Computed values

1. Mg2Al2Te4Se in P-3m1, +1% uniaxial strain along [1-100], other dimensions held: HSE06+D3 computed minimum vertical band gap 1.671 eV
2. monoclinic yttrium(III) selenide (Y2Se3) in P2_1/m, monoclinic, with the lattice vectors of Bi2Se3: HSE06 hybrid DFT computed minimum vertical band gap 2.352 eV
3. orthorhombic GaAl2Sb3 in C222_1, orthorhombic: evGW0@r²SCAN computed minimum vertical band gap 1.523 eV
4. anatase-type zirconia in I4_1/amd, tetragonal: N12 computed minimum vertical band gap 4.268 eV; vs measured: ZrO2 (monoclinic, P21/c): smallest direct gap = 5.3 eV (electron energy loss spectroscopy)
5. half-Heusler ZrPtSn: TASK computed minimum vertical band gap 2.170 eV
6. tetragonal Ga4CO4 in I-4, tetragonal, [110] axis strained uniaxially by +0.5%: B1WC computed minimum vertical band gap 3.381 eV
7. tetragonal cadmium orthogermanate (Cd2GeO4) in I-42m, tetragonal: GW (G₀W₀@HSE06) computed minimum vertical band gap 3.843 eV
8. rhombohedral CdInPS in R3m, rhombohedral: TASK computed minimum vertical band gap 1.989 eV
9. monoclinic Al4SbAs3 in P2_1, monoclinic: HISS computed minimum vertical band gap 1.004 eV
10. monoclinic HfPt2S3Se3 in Cm, monoclinic: vdW-DF3-opt2 computed minimum vertical band gap 0.845 eV
11. tetragonal CuIn4AlTe8 in P-42m, tetragonal: HSEsol computed minimum vertical band gap 1.156 eV
12. tetragonal AgHg2InS4 in I-42m, tetragonal, [001] axis strained uniaxially by +1%: r²SCANh computed minimum vertical band gap 0.854 eV, strain energy 0.191 meV atom⁻¹, stress along the uniaxial loading direction (positive for tension) 0.246 GPa
13. GeH in R-3m, on the lattice of SiH: DFT-LDA computed minimum vertical band gap 1.569 eV
14. ilmenite zinc metastannate, +1.5% equibiaxial strain in (0001): r2SCAN meta-GGA computed minimum vertical band gap 2.143 eV; vs measured: unstrained ZnSnO3 (R-3): optical gap = 3.7 eV (at an unstated temperature, by optical absorption)
15. Ba2ZrTiO6 in Fm-3m, +1.5% uniaxial strain along [111]: HSE06 hybrid DFT computed minimum vertical band gap 3.803 eV
16. monoclinic Cd4STe3 in Cm, monoclinic: HSE06 hybrid DFT computed minimum vertical band gap 1.249 eV